At the r2SCAN+rVV10 level, K3AtBr2 (space group #164) shows a mean atomic volume of 38 Å³ per atom.
According to r2SCAN, Ca2Ti6O11N2 (space group #8) has a mean atomic volume of 12 Å³ per atom.
At the r2SCAN level, Nb2BC (space group Cmcm) shows a mean atomic volume of 12 Å³ per atom.
According to r2SCAN, Pb2OsO5(OH) (space group #8) has a mean atomic volume of 14 Å³ per atom.
At the r2SCAN+rVV10 level, KTlAg2Cl6 (space group #146) shows a mean atomic volume of 26 Å³ per atom.
At the r2SCAN+rVV10 level, C19H17ClO2 (space group #2) shows a mean atomic volume of 9 Å³ per atom.
According to r2SCAN, Ba2PaO4 (space group #55) has a mean atomic volume of 19 Å³ per atom.
According to r2SCAN, RbScPb (space group P4/nmm) has a mean atomic volume of 38 Å³ per atom.
In the lab, HoAu3 (Pmmn) shows a volume of 19.13 Å³/atom (diffraction). According to r2SCAN, HoAu3 (space group #59) has a mean atomic volume of 19 Å³ per atom.
According to r2SCAN, YNi3Be2 (space group P6/mmm) has a mean atomic volume of 12 Å³ per atom.
At the r2SCAN+rVV10 level, BaSr2MnSe4 (space group #63) shows a mean atomic volume of 30 Å³ per atom.
According to r2SCAN, Mg5PdAu6 (space group #71) has a mean atomic volume of 17 Å³ per atom.
According to r2SCAN, Ca4ZrTi3Si4O20 (space group P-1) has a mean atomic volume of 12 Å³ per atom.
At the r2SCAN level, LaCuAsP (space group #44) shows a mean atomic volume of 20 Å³ per atom.
At the r2SCAN+rVV10 level, HoYGeI2 (space group P3m1) shows a mean atomic volume of 32 Å³ per atom.
According to r2SCAN+rVV10, Y2IrTe (space group #160) has a mean atomic volume of 26 Å³ per atom.
Experiment gives CuAl (C2/m) a volume of 14.03 Å³/atom (diffraction). According to r2SCAN, eta2-CuAl (space group C2/m) has a mean atomic volume of 14 Å³ per atom.
According to r2SCAN, La4Co3C5 (space group #12) has a mean atomic volume of 17 Å³ per atom.
According to r2SCAN, VNi15Sn4 (space group #123) has a mean atomic volume of 12 Å³ per atom.
According to r2SCAN, Y4Rh (space group #141) has a mean atomic volume of 30 Å³ per atom.
At the r2SCAN+U level, Na2LiVCl6 (space group R3) shows a mean atomic volume of 22 Å³ per atom.
At the r2SCAN level, AuSi (space group #12) shows a mean atomic volume of 19 Å³ per atom.
In experiments on C16H10 (P21/c), the volume is 10.64 Å³/atom (100 K, diffraction). According to r2SCAN+rVV10, C16H10 (space group P21/c) has a mean atomic volume of 10 Å³ per atom.
At the r2SCAN level, Ti5Ru4Ir (space group #123) shows a mean atomic volume of 14 Å³ per atom.
At the r2SCAN level, Sc4Ni2Ir (space group #166) shows a mean atomic volume of 18 Å³ per atom.
According to r2SCAN, LiCa2Zn2P3 (space group #194) has a mean atomic volume of 19 Å³ per atom.
According to r2SCAN, K4ZnSi2O7 (space group #2) has a mean atomic volume of 17 Å³ per atom.
According to r2SCAN, SrTaO3 (space group #74) has a mean atomic volume of 13 Å³ per atom.
According to r2SCAN, Cu2Au3Al2 (space group Immm) has a mean atomic volume of 15 Å³ per atom.
According to r2SCAN+U, FeOsO4 (space group I41md) has a mean atomic volume of 11 Å³ per atom.
According to r2SCAN, Pd4Cu3Zn (space group I4/mmm) has a mean atomic volume of 13 Å³ per atom.
At the r2SCAN level, CaAg6Zn6 (space group #71) shows a mean atomic volume of 17 Å³ per atom.